First-principles data

According to r2SCAN+U ΔSCF, scaled to measurement, Ba$_{2}$P$_{2}$Se$_{6}$ [#14] has an estimated lowest 4f→5d absorption energy of Ce³⁺ of 3.14 eV.
At the PBEsol ΔSCF, scaled to measurement level, BaSr$_{2}$AlO$_{4}$F [#140] shows an estimated lowest 4f→5d absorption energy of Ce³⁺ of 3.38 eV.
According to r2SCAN+U ΔSCF, scaled to measurement, ordered Ba$_{0.5}$Sr$_{0.5}$CN$_{2}$ [#125] has an estimated lowest 4f→5d absorption energy of Ce³⁺ of 2.58 eV.
According to r2SCAN+U ΔSCF, scaled to measurement, Gd$_{2}$YAl$_{3}$Si$_{2}$O$_{10}$N$_{2}$ [#88] has an estimated lowest 4f→5d absorption energy of Ce³⁺ of 1.99 eV.
At the r2SCAN+U ΔSCF, scaled to measurement level, Cs2NaYH6 [Fm-3m] shows an estimated lowest 4f→5d absorption energy of Ce³⁺ of 2.26 eV.
At the PBEsol ΔSCF, scaled to measurement level, Sr$_{2}$CaAlO$_{4}$F [#46] shows an estimated lowest 4f→5d absorption energy of Ce³⁺ of 3.16 eV.
At the r2SCAN+U ΔSCF, scaled to measurement level, KNa$_{2}$Ba$_{2}$H$_{5}$Br$_{2}$ [#139] shows an estimated lowest 4f→5d absorption energy of Ce³⁺ of 3.19 eV.